Calculated properties

Calculations on V₅C₂ (C2/c, #15) with r2SCAN yield an elongation of the Wulff shape of 1.1, a degree of flatness of the equilibrium particle shape of 1.059, a largest {hkl} Wulff area fraction of 17 %, a Wulff-shape surface energy Σγ_hkl A_hkl/ΣA_hkl of 3.04 J m⁻², a formation energy of a 5 nm nanoparticle of -0.198 eV/atom and a sphericity of the Wulff shape of 0.96.

Calculations on Y₂SnSe (Cmcm, #63) with r2SCAN yield a ρ of 6.02 g cm⁻³, a formation energy ΔE_cp relative to the most competing phases of 49 meV/atom, an E_coh of 4.94 eV/atom and a N(E_F) of 0.45 per eV per atom.

With r2SCAN, we obtain for a Ni₂ZnSi₂(112̄0) slab (P3̄m1, #164) (no spin) a work function of 4.91 eV.

Experiment gives Er3InN (Pm-3m) a volume of 21.25 Å³/atom (diffraction). Calculations on Er₃InN (Pm3̄m, #221) with r2SCAN yield an average volume per atom of 21.2 A^3/atom.

Calculations on Ag2MgGeO4 (I-4) with HSE06 yield a calculated E_g (direct) of 2.18 eV and a calculated E_gap with SO coupling of 1.93 eV.

Calculations on S12A7 (I4̄, #82) with r2SCAN yield a depth of the in-gap state of the self-trapped hole of 2.43 eV and a hole self-trapping energy of 1.18 eV.

Calculations on La3BiSe6 (Pnnm) with r2SCAN yield a high-frequency dielectric constant ε_∞ (r2SCAN) of 9.47.

Calculations on a NiIrCl₆(001) slab (C2, #5) with r²SCAN+rVV10 yield a work function of 6.93 eV.

With r2SCAN, we obtain for the (111) surface of HfRh3 (Pm-3m) a surface formation energy of 2.32 J m⁻².

With r²SCAN+rVV10, we obtain for an YBiTe₃(0001) slab (R3m, #160) a surface formation energy of 0.18 J m⁻².

Calculations on Ti₃TaIn₂ (Cmmm, #65) with r²SCAN+rVV10 (remark: the magnetic order is undecided) yield a maximum local moment m_max of 0.47 Bohr magnetons, a spontaneous magnetization of 0.00 T, a modulus of the electron spin polarization P(E_F) of 0.00 % and an energy by which FM order is favored over the best competing order of -4 meV per magnetic atom.

With HSE06, we obtain for PtGeS (Pca2₁, #29) a heat of formation of -0.71 eV/atom.